We ran DFT (PBEsol) on trigonal Zn₂STe [P3m1] (-3% biaxial strain parallel to (0001)) and found that its elastic modulus C44 is 19.92 GPa, its E_strained − E_unstrained is 18.39 meV/atom, its mean biaxial stress (tension positive) is -3.982 GPa, its Poisson's ratio ν_H in the Hill approximation is 0.335, its longitudinal acoustic velocity (polycrystalline average) is 4.483 km/s and its v_t (polycrystal) is 2.234 km/s.

We ran PET-OMat-S (machine-learned potential) on zinc aluminate spinel [Fd3̄m] and found that its longitudinal acoustic velocity (polycrystalline average) is 8.605 km/s, its v_t (polycrystal) is 4.857 km/s and its elastic-constant Debye temperature T_D is 752.4 K.

When rock-salt NaCl is calculated with AM05, the orientationally averaged effective hole mass (harmonic average) is 1.292 m_e.

In the lab, MgO (Fm-3m) shows a bulk modulus of 162.2 GPa (298 K, isothermal). We ran DFT (PBEsol) on cubic MgO (magnesium monoxide) [Fm3̄m] and found that its bulk modulus is 158 GPa.

As measured, Ba2N (R-3m) at ambient pressure has a volume of 35.03 Å³/atom (293 K, diffraction). We ran r2SCAN meta-GGA on rhombohedral Ba₂N (dibarium nitride) [R3̄m] (at 2 GPa) and found that its average volume per atom is 32.6 Å³ per atom.

Experiment gives HgTe (F-43m) a bulk modulus of 47.59 GPa. We ran PET-OMAD-S (machine-learned potential) on HgTe [F-43m] and found that its bulk modulus is 37 GPa.

When trigonal PbAs₂O₆ [P3̄1m] is calculated with PET-OMAD-S (machine-learned potential), the elastic modulus C44 is 42.01 GPa, the Poisson's ratio ν_H in the Hill approximation is 0.299, the longitudinal acoustic velocity (polycrystalline average) is 5.425 km/s, the v_t (polycrystal) is 2.905 km/s and the elastic-constant Debye temperature T_D is 411.2 K.

We ran DFT (PBEsol) on tetragonal In₂AlPAs₂ [I4̄m2] and found that its average volume per atom is 25.4 Å³ per atom.

We ran DFT (PBEsol) on hexagonal Ti₂AlB [P6₃/mmc] (in the Ti₂AlC lattice) and found that its average nearest-neighbor distance is 2.302 Å and its average of the 6 shortest interatomic distances from the B site is 2.132 Å.

Experiment gives unstrained BP (zincblende, F-43m) an electron mass of 0.67 m_e (300 K). We ran r2SCAN meta-GGA on zinc-blende boron monophosphide (+1.2% biaxial strain parallel to (001)) and found that its electron effective mass is 0.31 m_e.

In the lab, unstrained Ag (Fm-3m) shows a volume of 17.05 Å³/atom (293 K, diffraction). When 3C-metallic silver (-0.75% biaxial strain parallel to (001)) is calculated with revPBE (remark: doubtful: the k-mesh, or the interpolation on it, may be too coarse), the average volume per atom is 18.2 Å³ per atom.

We ran DFT (PBEsol) on cubic NaSbF₆ (sodium antimony hexafluoride) [Fm3̄m] (at 2.5 GPa) and found that its bulk modulus is 40 GPa.